First-principles data

Calculations on MgAu2SiSe4 (space group I-42m) with r²SCAN yield an enthalpy of formation of -0.44 eV per atom.

With PET-OMAD-S (machine-learned potential), we obtain for Nb8Al (space group I4/mmm) (on the lattice of Nb8In) a C44 of 23.54 GPa and a νH of 0.441.

With r²SCAN, we obtain for NiIn2S4 (nickel indium sulfide) (space group I-4) (remark: doubtful: it includes the strain energy of another functional's geometry) an enthalpy of formation of -0.58 eV per atom.

Experiment gives unstrained Fe3O4 (inverse spinel, Fd-3m) a saturation moment per atom of 0.586 μB (low temperature). With PBEsol, we obtain for cubic Fe3O4 ([110], [001] shear strain component = +3%) a net spin moment of 0.57 μB/atom.

Calculations on Hf4CO (space group Cmmm) with HSE06 yield a calculated Eg of 0.00 eV.

Calculations on double perovskite Ca3WO6 (under uniaxial strain of +1.2% in the [100] direction) with PBEsol yield a strong optical absorption onset E_onset at 10 μm⁻¹ of 3.611 eV, a 589 nm reflectivity of 16.44 %, a refractive index at 589 nm of 2.364, an extinction coefficient k at 589 nm of 0.000, a refractive index at 193 nm of 1.952 and an extinction coefficient k at 193 nm of 0.323.

With HSE06+D3(BJ), we obtain for C26H17F2NO4 (space group P-1) a calculated minimum direct band gap of 3.822 eV.

With PET-OMat-S (machine-learned potential), we obtain for CdSb4Te7 (space group P-3m1) (remark: doubtful: it includes the strain energy of another functional's geometry) an enthalpy of formation of -0.16 eV per atom.

With r²SCAN, we obtain for NbSi3C4 (space group Amm2) (at 6 GPa) a volume per atom of 11.1 Å³/atom.

In experiments on S (Fddd) at ambient pressure, the volume is 25.76 Å³/atom (298 K, diffraction). With rev-vdW-DF2, we obtain for S (space group Cmcm) (under 3 GPa) a volume per atom of 20.8 Å³/atom.

Calculations on intermetallic Mg2Ir2Ga3 (space group C2/m) (under biaxial strain of -1.2% in the (001) plane) with r²SCAN yield a N(E) within ~0.2 eV of EF of 0.342 states/eV per atom and an average in-plane stress (tensile positive) of -1.800 GPa.

Calculations on Ge6O (space group P-31m) with PBEsol yield an enthalpy of formation of 0.12 eV per atom.

Calculations on perovskite SrNbNO2 with HSE06 yield a volume per atom of 12.9 Å³/atom.

With MEAM (force field), we obtain for intermetallic TiNi3 (space group P2_1/m) (remark: without LO-TO splitting) a maximum zone-center phonon frequency (no LO-TO splitting) of 329 cm⁻¹.

With r²SCAN, we obtain for Ba2GaSnP (space group P21/m) an enthalpy of formation of -0.93 eV per atom.

With PET-OMAD-S (machine-learned potential), we obtain for intermetallic Au2CuSn4 (space group C2/m) a VRH shear modulus G of 16.34 GPa, an isotropic Young's modulus in the Voigt–Reuss–Hill (VRH) scheme of 45.56 GPa, a νH of 0.394, a longitudinal wave speed cL in a polycrystal of 3.052 km/s, a polycrystalline transverse sound velocity of 1.277 km/s and a θD^el of 153.3 K.